Computed values

Q: What does mBJ give for Al<sub>2</sub>PAs (space group R3m)?
A: The hole mass (harmonic mean over directions) is 0.344 m_e.

Task: estimate the DFT-r2SCAN result for B2 TiZn (remark: doubtful: it includes the strain energy of another functional's geometry).
Answer: formation energy -0.2 eV/atom

Task: estimate the DFT-PBEsol result for intermetallic Hf<sub>2</sub>NiCu (space group Amm2) (-0.5% (001) biaxial strain).
Answer: longest distance from Cu to its first shell of neighbours 2.747 Å

Task: estimate the DFT (LDA) result for HfSiO<sub>4</sub> (space group Fmmm) (under biaxial strain of +2.4% in the (100) plane, other dimensions fixed) (remark: doubtful).
Answer: hole mass (harmonic mean over directions) 1.661 m_e

Q: What does PBE+D3(BJ) give for vanadium chloride (VCl<sub>2</sub>) (space group C2/m) (+2.25% (001) biaxial strain)?
A: The volume is 21 Å³/atom.

Task: estimate the PET-OMAD-S (machine-learned potential) result for In<sub>3</sub>As<sub>2</sub>Sb (space group I-4m2).
Answer: shear modulus (Hill average) 21.81 GPa, Young's modulus (Hill average) 56.83 GPa, elastic constant C11 82.70 GPa, elastic constant C12 22.99 GPa, elastic constant C13 38.83 GPa and elastic constant C33 65.67 GPa

Q: What does DFT-PBEsol give for tetragonal SrTiO3 (space group I4/mcm) (-1.5% biaxial strain in the (001) plane)?
A: The volume is 12 Å³/atom.
When unstrained SrTiO3 (I4/mcm) is measured, the volume is 11.84 Å³/atom (diffraction).

Q: What does DFT (LDA) give for magnesium zinc oxide (Mg<sub>2</sub>Zn<sub>3</sub>O<sub>5</sub>) (space group Cm) (+1% uniaxial strain parallel to [100])?
A: The lattice constant a is 10.65 Å, the lattice constant b is 3.201 Å, the lattice constant c is 7.810 Å, the density is 4.692 g/cm³, the mean distance to the nearest neighbour is 1.950 Å and the shortest distance from Zn to its first shell of neighbours is 1.951 Å.

Task: estimate the rev-vdW-DF2 result for B<sub>2</sub>NAs (space group P-6m2).
Answer: volume 13 Å³/atom

Task: estimate the DFT-PBE result for SnSiO4 (space group P21) (+4.5% uniaxial strain along [010], other dimensions held) (remark: doubtful).
Answer: hole mass (harmonic mean over directions) 4.059 m_e

Task: estimate the DFT-HSE06 result for moissanite-6H (SiC) (input structure: variant 2 in space group P63mc).
Answer: theoretical band gap 3.0 eV
Experimentally, it has a band gap of 3.02 eV (6-layer polytype, optical).

Q: What does WC give for NaCl-type ScAs?
A: The density of states within about 0.2 eV of the Fermi level is 0.137 states/eV per atom.